Computed values

We ran r2SCAN on Y2Co2In (Immm) and found that its magnetization M is 0.39 μB per atom. When FeMnPtPd<sub>2</sub>Ni<sub>3</sub> (Pm) (under 6 GPa) is calculated with HSE06 (remark: doubtful: the cell isn't fully relaxed), the magnetization M is 1.38 μB per atom. When SiMnSe<sub>4</sub> (C2/m) (under biaxial strain of -1% in the (100) plane) is calculated with optB86b-vdW, the magnetization M is 0.47 μB per atom. When RhMnNi<sub>2</sub>Se<sub>8</sub> (C2/m) (under 4 GPa) is calculated with vdW-DF2 (remark: not the ground state), the magnetization M is 0.20 μB per atom. We ran r2SCAN+rVV10 on Cr<sub>2</sub>Ti<sub>3</sub>Hf<sub>2</sub>N<sub>7</sub> (R3m) and found that its magnetization M is 0.31 μB per atom. We ran HSEsol on RbCrSe<sub>2</sub> (R-3m) (++−− spin pattern) and found that its magnetization M is 0.00 μB per atom. When FeIn2SnO6 (R-3) (spins alternating (0001) planes) is calculated with PBEsol, the magnetization M is 0.00 μB per atom. We ran r2SCAN+SOC on L12 CoPt<sub>3</sub> (remark: doubtful: the run may have ended in a false, metastable or unconverged electronic or spin state) and found that its magnetization M is 0.80 μB per atom. In experiments on CoPt3 (Pm-3m), the saturation moment per atom is 0.7 μB. We ran AM05 on MnNi3Ga2 (P-3m1) (spins 120° spiral) and found that its magnetization M is 0.00 μB per atom. We ran PBEsol+SOC on CsGdO2 (P63/mmc) and found that its magnetization M is 1.74 μB per atom. We ran r2SCAN+SOC on TiP (I4<sub>1</sub>md) and found that its magnetization M is 0.36 μB per atom. We ran LDA on Fe<sub>6</sub>CGe<sub>2</sub> (P-62m) and found that its magnetization M is 1.36 μB per atom. We ran HSE06 on Mn<sub>3</sub>Fe<sub>2</sub>Pt (P3m1) (remark: not the ground state) and found that its magnetization M is 3.20 μB per atom. When Sr2La2NiW2O12 (R-3m) (at 10 GPa) is calculated with HSE06, the magnetization M is 0.11 μB per atom. In the lab, Sr2La2NiW2O12 (R-3) at ambient pressure shows a saturation moment per atom of 0.1016 μB (powder, 2 K, SQUID saturation magnetization). When TiMoCo (P3m1) (on the lattice of WMoCo) is calculated with r2SCAN, the magnetization M is 0.70 μB per atom. We ran r2SCAN on V6AlGa (P-4m2) (-1.5% biaxial strain in the (001) plane, other dimensions held) and found that its magnetization M is 0.37 μB per atom. We ran r2SCAN on Na<sub>2</sub>OsRuF<sub>12</sub> (C2) (remark: doubtful: the cells may be in different spin or electronic states, so their differences needn't come from the stated change) and found that its magnetization M is 0.38 μB per atom. We ran LDA on NiRhF6 (P-3) and found that its magnetization M is 0.21 μB per atom. We ran PBEsol on Mo3VS8 (P-6m2) and found that its magnetization M is 0.05 μB per atom. We ran PBEsol on Y<sub>3</sub>FeIn<sub>5</sub> (P-62m) (remark: not the ground state) and found that its magnetization M is 0.16 μB per atom. When ZrNbVN<sub>3</sub> (Imm2) (under biaxial strain of -0.8% in the (001) plane) is calculated with PBEsol, the magnetization M is 0.07 μB per atom. We ran LDA on Mn<sub>3</sub>Pt (Pm-3n) (120° magnetically ordered state) and found that its magnetization M is 0.00 μB per atom. When ScTi4Al5 (P4/mmm) (on the lattice of ScTi4In5) is calculated with r2SCAN, the magnetization M is 0.34 μB per atom. We ran PBEsol+U+SOC on NdCu2GeP (I4mm) and found that its magnetization M is 0.64 μB per atom. We ran PBEsol on RuCoNiCu2Al5 (Amm2) (-2.4% uniaxial strain along [001]) and found that its magnetization M is 0.00 μB per atom. When Co<sub>4</sub>Pd<sub>3</sub>Ni<sub>3</sub> (P3m1) (uniaxial strain ε = +1% along [11-20]) is calculated with r2SCAN, the magnetization M is 1.10 μB per atom. When Fe<sub>3</sub>In (Pm-3n) (same cell size and shape as Fe<sub>3</sub>Cd) is calculated with r2SCAN+rVV10, the magnetization M is 1.97 μB per atom. We ran r2SCAN on CrIr<sub>7</sub> (Fm-3m) (under biaxial strain of -1.5% in the (111) plane) and found that its magnetization M is 0.25 μB per atom. We ran rVV10 on Hf<sub>2</sub>VS<sub>5</sub>Te (P3m1) (same cell size and shape as Hf<sub>2</sub>TaS<sub>5</sub>Te) and found that its magnetization M is 0.13 μB per atom. We ran HSE06 on HfFe2Pd9 (P4/mmm) (+1% biaxial strain in the (110) plane) and found that its magnetization M is 0.76 μB per atom. We ran MS-B86bl on FeIr<sub>2</sub>Co (Pmmn) (under biaxial strain of -1% in the (001) plane) and found that its magnetization M is 0.84 μB per atom. We ran r2SCAN on Mn2Ag5Ga (Pbam) (remark: not the ground state) and found that its magnetization M is 1.05 μB per atom.